hybrid DFT (HSE06) predicts that monoclinic K2ThCl6 [C2/c] has a computed band gap of 5.35 eV.
hybrid DFT (HSE06) predicts that PdPtSe2 [P42/m] has a computed band gap of 0.56 eV.
hybrid DFT (HSE06) gives rhombohedral LaY(BF4)6 [R-3] a computed band gap of 9.42 eV.
DFT (r2SCAN) predicts that orthorhombic LaTaO4 has a computed band gap of 3.88 eV.
hybrid DFT (HSE06) gives monoclinic ZrTiO4 [C2/c] a computed band gap of 4.74 eV. In the lab, ZrTiO4 (alloy, Pbcn) shows a band gap of 3.65 eV (diffuse reflectance at room temperature).
hybrid DFT (HSE06) predicts that orthorhombic Ba2ZrTe2Se2 [Pbam] has a computed band gap of 1.27 eV.
DFT (r2SCAN) predicts that tetragonal SnGe4Si3 [I-42m] has a computed band gap of 0.70 eV.
hybrid DFT (HSE06) predicts that BaCo(SO4)2 [R-3] has a computed band gap of 5.02 eV.
GW (G0W0 from r2SCAN) predicts that hexagonal ZrI2 [P63/mmc] (start: r²SCAN) has a computed band gap of 0.76 eV. As measured, ZrI2 (α (β-MoTe2 type), P21/m) has a band gap of 0.1 eV (approximate, electrical).
DD-r2SCANH with spin-orbit coupling predicts that tetragonal Mg7ZnO8 [P4/mmm] has a computed band gap of 6.66 eV.
hybrid DFT (HSE06) gives orthorhombic HfGeS3 [Pnma] a computed band gap of 1.78 eV.
hybrid DFT (HSE06) gives cubic Pb2TiGeO6 [Fm-3m] a computed band gap of 3.47 eV.
hybrid DFT (HSE06) predicts that CaRh2O4 [P4122] has a computed band gap of 3.29 eV.
hybrid DFT (HSE06) gives orthorhombic CdBe3Se4 [Pmn21] a computed band gap of 3.56 eV.
r2SCAN+rVV10 predicts that Be3TeSe2 [Cc] has a computed band gap of 2.61 eV.
PBE0 predicts that monoclinic CsEr2TaW2O12 [C2/c] (remark: 4f levels left out) has a computed band gap of 6.52 eV.
r2SCANh gives orthorhombic BaBiSe3 [P212121] a computed band gap of 1.45 eV. Experiment gives BaBiSe3 (P212121) a band gap of 0.9 eV (orthorhombic BaBiSe3 type, powder, 300 K, diffuse reflectance).
hybrid DFT (HSE06) predicts that weissbergite (TlSbS2) [P-1] has a computed band gap of 2.06 eV. As measured, TlSbS2 (P-1) has a band gap of 1.67 eV (direct).
G0W0 with spin-orbit coupling predicts that rhombohedral LiTi4Ru6SnSb3 [R3m] has a computed band gap of 0.64 eV.
DD-RSH-CAM with spin-orbit coupling predicts that cubic K6MgBr8 [Fm-3m] has a computed band gap of 7.54 eV.
DFT (r2SCAN) gives orthorhombic Zn2TiSnN4 [Pmn21] a computed band gap of 2.26 eV.
hybrid DFT (HSE06) predicts that orthorhombic SiO(SO3) [Pnma] has a computed band gap of 6.95 eV.
hybrid DFT (HSE06) predicts that HfTiO4 [P21/c] has a computed band gap of 4.67 eV. Measurements on HfTiO4 (orthorhombic, Pbcn) find an optical gap of 3.42 eV (film, as deposited, indirect allowed transition, XPS Hf:Ti 0.48:0.52, optical absorption).
DFT (r2SCAN) gives V5WSi2 [P-4m2] a computed band gap of 0.00 eV.
DFT (r2SCAN) predicts that WRh2 [Pnma] has a computed band gap of 0.00 eV.
DFT (r2SCAN) predicts that rhombohedral NaTaO3 [R3c] has a computed band gap of 3.42 eV. When NaTaO3 (orthorhombic, Pnma) is measured, the band gap is 4.1 eV (direct).
TASK predicts that CaTe [P63/mmc] has a computed band gap of 3.28 eV. As measured, CaTe (Fm-3m) has an optical gap of 4.1 eV.
hybrid DFT (HSE06) predicts that orthorhombic PtGeSe [Pca21] has a computed band gap of 0.92 eV.
DFT (PBEsol) gives cubic ZrNb2W [Fm-3m] a computed band gap of 0.00 eV.
DD-r2SCANH gives cubic MgCo2S4 [Fd-3m] a computed band gap of 1.83 eV.
hybrid DFT (HSE06) gives rhombohedral MgSc(CN2)N [R3m] a computed band gap of 3.85 eV.
r2SCANh gives cubic CrB4O6N [F-43m] a computed band gap of 4.37 eV.